Formula  Symmetry  Case  Method  Remark  Result  experimental value
InNi2SbO6  R3  -  r2SCAN+U  -  largest site-resolved magnetic moment 1.69 Bohr magnetons; spontaneous magnetization 0.00 T; E(lowest non-FM order) − E(FM) -21 meV per magnetic atom  ordered moment = 1.89 μB (trigonal corundum-related Ni3TeO6 type, for Ni, 1.7 K, neutron powder diffraction)
NbRb3Se4  Pnma  -  r2SCAN+rVV10  -  cell volume per atom 34.8 Å³ per atom  -
GaTi3C  Cmcm  dilute Ni solute  r²SCAN  -  Ni solution enthalpy -0.42 eV; ΔH_sol(Ni) at saturation 0.43 eV; change in crystal volume on incorporating a single nickel impurity -4.0 Å^3  -
Nd5Se4  R-3m  -  r²SCAN  -  bulk modulus B 66 GPa  -
BiSrLi  Pnma  -  r²SCAN  -  magnetic moment per atom 0.00 μB per atom  -
BiIrS  P213  neutral Ir vacancy  r²SCAN  -  net magnetic moment of the vacancy supercell relative to the pristine supercell 0.00 Bohr magnetons  -
Mg7Ba6F26  Immm  (123) surface plane  r²SCAN  -  ionization energy 8.18 eV  -
SrSi2O5  P-1  face: (2 1 1)  r2SCAN+rVV10  with most of the surface rearranged  Wulff-averaged surface energy 1.09 J/m2; Wulff area ratio A_{hkl}/A_total for the dominant form 22 %; Wulff shape flatness 1.04; elongation of the equilibrium crystal shape 1.15; particle sphericity from the Wulff construction 0.90; formation energy at a particle size of 5 nm -3.055 eV per atom  -
Ga2CoHf6  P-62m  (11-21) surface plane  r²SCAN  -  surface formation energy 1.96 J/m2  -
BiAgP2Se6  R-3  (0001) surface plane  r2SCAN+rVV10  -  surface formation energy 0.14 J/m2  -
cubic FeBaO3  -  (211) surface plane  r²SCAN  -  energy of hydrogen adsorption with the regularized-restored SCAN (r²SCAN) functional -1.283 eV; CO adsorption energy using the regularized-restored SCAN (r²SCAN) functional -0.24 eV; atomic hydrogen adsorption energy minus CO adsorption energy from the r²SCAN meta-GGA -1.04 eV  -
InZnPd  Cmcm  (130) surface plane  the study of adsorption in HSE06+D4 (starting from r2SCAN's structures)  -  HSE06+D4 adsorption energy of carbon 4.10 eV; ΔE_ads(CH3) at the HSE06-D4 level 0.89 eV; ΔΔE_ads(C − CH3) with the D4-corrected HSE06 hybrid functional 3.21 eV  -
Pd3Sc5  P63/mcm  (10-10) surface plane  r²SCAN  -  surface formation energy 1.40 J/m2  -
Zn2RhLi5  R-3m  -  r²SCAN  -  cell volume per atom 15.1 Å³ per atom  -
RhSi  P21/c  -  r²SCAN  -  calculated electronic band gap 0.00 eV  -
Bi2CaTe4  R-3m  neutral vacancy on the tellurium sublattice  r2SCAN+rVV10  -  net magnetic moment of the vacancy supercell relative to the pristine supercell 0.00 Bohr magnetons  -